Simulation summary

According to BKS (force field), stishovite (SiO2) (P42/mnm) (+2% uniaxial strain along [110]) has a volume of 7.7 Å³/atom. In experiments on unstrained SiO2 (P42/mnm), the volume is 7.77 Å³/atom (diffraction).
According to HSE06@PBE, NaN3 (R-3m) (at 6 GPa) has a computed band gap of 4.98 eV.
At the PET-OMAD-S (machine-learned potential) level, L12 TaCo3 shows a volume of 11.5 Å³/atom. Experiment gives TaCo3 (Pm-3m) a volume of 12.36 Å³/atom (diffraction).
At the WC level, InAlN2 (P3m1) shows a volume of 13.0 Å³/atom.
At the DFT-PBEsol level, Ga2AlN3 (P-3m1) (constrained to the Sc2AlN3 lattice) shows a mean distance to the nearest neighbour of 2.158 Å and a mean distance from the Ga site to its 6 nearest neighbours of 2.187 Å.
At the DFT-PBEsol level, LaGa2 (P6/mmm) (constrained to the YGa2 lattice) shows a mean distance to the nearest neighbour of 2.647 Å and a mean distance from the La site to its 12 nearest neighbours of 3.138 Å.
According to rev-vdW-DF2, WSiC2 (P3m1) has a computed band gap of 0.00 eV.
According to DFT-PBEsol, B1 MgSe (P = 4.5 GPa) has a shear modulus (Hill average) of 52.22 GPa, a Young's modulus (Hill average) of 129.5 GPa, an elastic constant C11 of 167.3 GPa, an elastic constant C12 of 40.78 GPa and an elastic constant C44 of 45.92 GPa.
At the DFT-PBEsol level, HfNbSi2 (P4/mmm) shows a resistivity at 300 K of 56.1 μΩ cm.
At the DFT (LDA) level, CuMgPdSn (F-43m) shows a formation energy of -0.41 eV/atom.
At the MACE-MPA-0 (machine-learned potential) level, NiAs-type PtSb (P63/mmc) shows an elastic constant C44 of 23.54 GPa, a Poisson's ratio (Hill average) of 0.382, a longitudinal speed of sound in a polycrystal of 3.631 km/s, a transverse speed of sound in a polycrystal of 1.589 km/s and an elastic Debye temperature of 192.2 K.
According to DFT-PBE, SrWSe4 (I41/a) has a formation energy of -0.75 eV/atom.
At the DFT-PBE level, ZrVC2 (P4/mmm) shows a density of states within about 0.2 eV of the Fermi level of 0.495 states/eV per atom and a mean Fermi velocity of 3.915 10⁵ m/s.
According to DFT-PBEsol, TlBiTe2 (R-3m) (remark: without LO-TO splitting) has a highest zone-center phonon of 108 cm-1.
At the DFT (r2SCAN) level, Hf3CN2 (P-3m1) shows a volume of 11.9 Å³/atom.
According to DFT (r2SCAN), rock-salt HfC (Fm-3m) (+1.5% shear strain between [001] and [110]) has a computed band gap of 0.00 eV.
According to DFT-PBEsol, beta-Sn (I41/amd) (P = 6 GPa) has a resistivity from phonons at 300 K (in the basal plane) of 5.793 μΩ cm, a resistivity from phonons at 300 K (along c) of 8.710 μΩ cm, an electron-phonon coupling constant λ of 0.568 and an electrons' mean free path at 300 K of 13.48 nm. When Sn (I41/amd) at ambient pressure is measured, the electron–phonon coupling constant is 0.6 (by McMillan's formula). When Sn (tetragonal, I41/amd) at ambient pressure is measured, the resistivity is 13.3 μΩ cm (along c, 298 K). When Sn (β, I41/amd) at ambient pressure is measured, the resistivity is 9.9 μΩ cm (single crystal, in the basal plane, 298 K).
According to PET-OMAD-S (machine-learned potential), B4 MgS has a mean lattice thermal conductivity at 300 K of 25.60 W/(m K), a lattice thermal conductivity across the c axis at 300 K of 25.20 W/(m K), a lattice thermal conductivity along the c axis at 300 K of 26.40 W/(m K) and a mean lattice thermal conductivity at 300 K with a single isotope of each element of 26.60 W/(m K).
At the PW91+SOC level, antifluorite Mg2Sn shows a density of states within about 0.2 eV of the Fermi level of 0.091 states/eV per atom.
According to AM05, YNi2P2 (I4/mmm) has a volume of 13.6 Å³/atom.
At the GLLB-SC level, cubic ZnS shows a computed band gap of 3.77 eV. Experiment gives it a band gap of 3.6 eV (sphalerite, at Γ).
According to PET-MAD-S 1.6 (machine-learned potential), cubic BAs (F-43m) (+3.6% axial strain in the [111] direction) (remark: without LO-TO splitting) has a highest zone-center phonon of 669 cm-1. Measurements on unstrained BAs (zinc blende, F-43m) find a highest zone-centre phonon of 698 cm⁻¹ (single crystal, 294 K, Raman spectroscopy).
At the DFT-PBEsol level, FeAs2 (Pnnm) (-3% axial strain in the [100] direction) shows a computed band gap of 0.27 eV. Experimentally, unstrained FeAs2 (marcasite, Pnnm) has a band gap of 0.2 eV (single crystal, electrical resistivity).
According to DFT-PBEsol, AuAlGa (F-43m) (1/1 SL) has a bulk modulus of 105 GPa.